Simulation summary

Calculations on ZrTiNbPd (Cmm2, #35) with optPBE-vdW yield a cell volume per atom of 18.1 A^3/atom. With DFT (r2SCAN), we obtain for MgHgS₂ (R3̄m, #166) (at 2 GPa) a cell volume per atom of 23.1 A^3/atom. Calculations on Pd₂Si (P4/nmm, #129) with r²SCAN+SOC yield a cell volume per atom of 14.6 A^3/atom. As measured, Pd2Si (P-62m) has a volume of 13.94 Å³/atom (diffraction). With hybrid DFT (HSE06), we obtain for L12 PdCu₃ (at 1.5 GPa) a cell volume per atom of 12.7 A^3/atom. In experiments on PdCu3 (Pm-3m) at ambient pressure, the volume is 12.56 Å³/atom (diffraction). With DFT-PBEsol, we obtain for MgTiF6 (Fm-3m) a cell volume per atom of 14.3 A^3/atom. Calculations on AlB₂N₃ (P3m1, #156) (at 4.5 GPa) with r²SCAN0 yield a cell volume per atom of 7.2 A^3/atom. Calculations on NbBSe (R-3m) (+1.5% uniaxial strain along [1-100]) with HSE06+D3(BJ) yield a cell volume per atom of 14.2 A^3/atom. With DFT (r2SCAN), we obtain for Ti₂C (P3̄1m, #162) a cell volume per atom of 13.0 A^3/atom. Calculations on YInF₆ (Fm3̄m, #225) with DFT (r2SCAN) yield a cell volume per atom of 19.1 A^3/atom. Calculations on ZnCdHgO₃ (P1, #1) with MACE-MPA-0+D3(BJ) (machine-learned potential) yield a cell volume per atom of 15.4 A^3/atom. Calculations on HfRu₃B (Pm3̄m, #221) with MACE-MPA-0 (machine-learned potential) yield a cell volume per atom of 13.9 A^3/atom. With DFT (LDA), we obtain for Mg4GeSiO8 (P3m1) a cell volume per atom of 10.5 A^3/atom. With AM05, we obtain for TiRuIr₆ (P4/mmm, #123) a cell volume per atom of 13.9 A^3/atom. Calculations on InGa₃N₃As (Cm, #8) (+2% biaxial strain in the (010) plane) with hybrid DFT (HSE06) yield a cell volume per atom of 15.1 A^3/atom. With DFT-PBEsol, we obtain for orthorhombic Ag₃Sn (-0.75% uniaxial strain along [010]) a cell volume per atom of 18.1 A^3/atom. Measurements on unstrained Ag3Sn (Pmmn) find a volume of 18.49 Å³/atom (diffraction). Calculations on Ti₃CuZn₂ (P4mm, #99) with PET-OMat-S (machine-learned potential) yield a cell volume per atom of 15.3 A^3/atom.